DFT results

With DFT-PBEsol, we obtain for AlCu (010) in #11 (6.8 Å film) a surface energy of 1.53 J/m2.
With DFT-PBE, we obtain for a neutral missing Se atom (v_Se) in Cd₂SSe in #156 (36-atom cell) a calculated widest gap near the Fermi level of 1.228 eV and a calculated gap between filled and empty levels of 1.228 eV.
Calculations on WMoO6 in Pm with vdW-DF-C09 (remark: doubtful) yield a hole mass (harmonic mean over directions) of 1.685 m_e.
Calculations on W₂Ag (001) in #69 (6.9 Å film) with DFT-PBEsol yield a density of states within about 0.2 eV of the Fermi level of 0.959 states/eV per atom.
With DFT-PBE, we obtain for a Bi-for-Sb substitution (Bi_Sb) (6-fold site) in GeSb₄Te₄ in #164 (1 in 16) a lattice constant a of 4.339 Å, a lattice constant c of 17.60 Å, a mean distance from the doped site to its 6 nearest neighbours of 3.165 Å and a change in volume per atom of 0.536 %.
With DFT-PBE, we obtain for Si4SnGe3 in P21/m a calculated band gap of 0.31 eV.
With DFT-PBE, we obtain for Ti₂Pt₂GeSi in #115 (under -0.75% of biaxial strain in the (001) plane) a calculated widest gap near the Fermi level of 0.906 eV and a calculated gap between filled and empty levels of 0.906 eV.
With DFT (LDA), we obtain for a Pd-for-Co substitution (Pd_Co) in CoSi₂ in #166 (under -1% of biaxial strain in the (111) plane, 1 in 8) (remark: doubtful: it includes the strain energy of another functional's geometry) a substitution energy of 0.92 eV.
Calculations on B2 MgAu in #221 with DFT-PBEsol yield a lattice constant a of 3.255 Å, a density of 10.65 g/cm³, a mean distance to the nearest neighbour of 2.819 Å and a mean distance from Au to its 8 nearest neighbours of 2.819 Å. When MgAu (Pm-3m) is measured, a = 3.266 Å (CsCl type (B2)).
With DFT-PBEsol, we obtain for Al₅As₂Sb₃ (100) in #119 (6.3 Å film) (remark: doubtful) a work function of 4.89 eV.
With MACE-MPA-0 (machine-learned potential), we obtain for a neutral missing Ge atom (v_Ge) in Tl₂ZnGeSe₄ in #121 (32-atom cell, from the pure elements) a formation energy of 3.46 eV.
Calculations on Ge₂STe in #8 with DFT-PBE yield a volume of 24.6 Å³/atom.
With vdW-DF-C09, we obtain for Ga₂Al₂P₃Cl₃ (100) in #5 (20.5 Å film) an ionization potential of 5.50 eV.
With DFT-PBEsol, we obtain for neutral interstitial He (Heᵢ) in Nb₃S₄ in #176 (28-atom cell) a density of states within about 0.4 eV of the Fermi level of 0.389 states/eV per atom.
With PBE+U, we obtain for a Li-for-Mn substitution (Li_Mn) in a sheet of MnBr₂ (25% Li) a net spin moment of the cell of 14 μB and a largest spin moment on one atom of 4.433 μB.
Calculations on HInO₂ (100) in #31 (13.3 Å film) with DFT-PBE yield a calculated smallest direct gap of 1.567 eV. In the lab, HInO2 (Pmn21) shows an optical gap of 3.7 eV (at an unstated temperature, by diffuse reflectance, on a powder).
Calculations on a neutral Fe vacancy in C15 HfFe2 in Fd-3m (24-atom cell, Fe-rich) with SevenNet-l3i5 (machine-learned potential) yield a formation energy of 2.09 eV.
Calculations on Ge5C3 in P-43m with DFT-PBEsol yield a volume of 14.5 Å³/atom.
Calculations on Cr2CN in P-3m1 with DFT-r2SCAN yield a magnetic moment of 0.92 μB/atom.
With DFT-PBE, we obtain for ferroelectric NaNO₂ (010) (13.7 Å film) an electron affinity of 4.35 eV.
Calculations on an atomically thin sheet of HfSSe in #11 (2 layers) with r²SCAN+D3(BJ) yield a calculated smallest direct gap of 1.181 eV.
With DFT-r2SCAN, we obtain for Ga substituting for Sn in Sn2CSi in P-4m2 (1 in 16) a lattice constant a of 3.863 Å, a lattice constant c of 5.622 Å, a mean distance from the doped site to its 4 nearest neighbours of 2.272 Å and a change in volume per atom of -1.703 %.
Calculations on a Sb-for-Nb substitution (Sb_Nb) in a sheet of NbTe₂ (1 in 12) with DFT-PBE yield a work function of 5.02 eV.
With DFT-PBE, we obtain for MnCoFeNi₅ in #123 a formation energy of 0.00 eV/atom.